1. (110)-oriented LiTiO2 surface (P4/mmm), film thickness 8.4 Å: DFT (PBE) vacuum work function 2.52 eV
2. (010)-oriented Bi3SbSeTe5 surface (Cm), film thickness 8.6 Å: LAK VBM depth below vacuum 4.64 eV
3. (0001)-oriented Pt2Si3 surface (P63/mmc), film thickness 6.0 Å: PW91 (remark: doubtful) D(E) averaged from about 0.2 eV below to about 0.2 eV above EF 0.327 states/eV per atom
4. ThCr2Si2-type BaZn2As2, neutral antisite arsenic on the zinc sublattice (As_Zn), 25-site supercell: DFT (PBEsol) avg. 1NN radial relaxation around the defect (+ outward, − inward) 0.067 Å, largest displacement of a host atom 0.079 Å
5. L12 Ag3In: PW91 (remark: doubtful: it includes the strain energy of another functional's geometry) heat of formation -0.03 eV/atom
6. (111)-oriented fluorite-type cobalt disilicide surface (Fm-3m), film thickness 9.2 Å: MACE-MPA-0 (machine-learned potential) surface energy γ 1.50 J/m2
7. (110)-oriented half-Heusler LiCdAs surface, film thickness 11.2 Å: PET-MAD-S 1.6 (machine-learned potential) surface energy γ 0.60 J/m2
8. (11-20)-oriented ordered TaAs0.5P0.5 surface (P-6m2), film thickness 5.0 Å: DFT (PBEsol) surface energy γ 2.31 J/m2
9. (100)-oriented tetragonal Heusler FeRh2Sb surface, film thickness 6.1 Å: DFT (PBE) vacuum work function 4.48 eV
10. (111)-oriented Al2Ru surface (Fm-3m), film thickness 13.3 Å: DFT-LDA computed Eg 0.00 eV [measured: bulk Al2Ru (Fddd): band gap = 0.3 eV (polycrystal, 95% dense, Arrhenius fit of resistivity above 500 K)]
11. (101)-oriented ZnIn2 surface (I4/mcm), film thickness 10.9 Å: DFT (PBE) surface energy γ 0.46 J/m2
12. CdSnTe3 (R3m), neutral Cd-on-Te antisite (next to 3 Cd and 3 Sn), 35-atom cell: DFT (PBE) D(E) averaged from about 0.4 eV below to about 0.4 eV above EF 0.578 states/eV per atom